Simulation summary

Ir2Ni12CuAg in Cmmm, #65; PBEsol; atomic volume 11 Å3/atom
MgB2GeO6 in R-3, #148, at 2 GPa; r2SCAN; atomic volume 9 Å3/atom
NpCu4Al8 in I4/mmm, +4.5% biaxial strain in the (001) plane; r2SCAN; atomic volume 16 Å3/atom
Ag12Ga3Sn in P4/mmm; PET-OMat-S (machine-learned potential); atomic volume 18 Å3/atom
MnCo3 in P63/mmc, #194, -1% biaxial strain parallel to (0001); MEAM (force field); atomic volume 11 Å3/atom
HfSn2PtS8 in P3m1; LDA; atomic volume 21 Å3/atom
Zr4PtIn3 in P4/mmm, #123; r2SCAN; atomic volume 21 Å3/atom
AlBSb2 in R3m; PBEsol; atomic volume 23 Å3/atom
Pb2Te3 in C2/c, #15; GFN1-xTB (tight binding) (remark: doubtful: it relaxed to a cell whose proportions differ from the given one's by over 8%); atomic volume 29 Å3/atom
C14H22Cl2Cu2N4O2 in P-1, #2, at 2 GPa; r2SCAN+D3(BJ); atomic volume 8 Å3/atom; vs experiment: C14H22Cl2Cu2N4O2 (P-1) at ambient pressure: volume 9.98 Å³/atom (293 K, diffraction)
GaNi3 in R-3m, #166; PBEsol; atomic volume 11 Å3/atom
CoMnS3 in P21/m, #11; PET-OMat-S (machine-learned potential); atomic volume 16 Å3/atom
Sr2ZnAg4Ga3 in P-4m2, #115; r2SCAN; atomic volume 22 Å3/atom
Pb4Zn4Se7Te in P3m1, #156; PET-OMat-S (machine-learned potential); atomic volume 31 Å3/atom
Zr2CoGe2 in C2/m, at 5 GPa; MACE-MPA-0 (machine-learned potential); atomic volume 16 Å3/atom
MnNiV2O7 in C2, #5, uniaxially strained by -4.5% along [001]; r2SCAN (remark: not the ground state); atomic volume 12 Å3/atom